Benchmark for L10 AgSbTe2

Lattice constant a: calculated: r2SCAN meta-GGA 4.297 Å | lab: 4.29 Å (293 K, diffraction)
Volume: calculated: DFT (PBE) 28.64 Å³/atom; SevenNet-l3i5 (machine-learned potential) 28.75 Å³/atom; MACE-MPA-0 (machine-learned potential) 28.94 Å³/atom; r2SCAN+rVV10 27.71 Å³/atom; DFT (PBEsol) 27.06 Å³/atom; r2SCAN meta-GGA 28.17 Å³/atom | lab: 27.91 Å³/atom (293 K, diffraction)
Lattice constant c: calculated: r2SCAN meta-GGA 6.053 Å | lab: 6.067 Å (293 K, diffraction)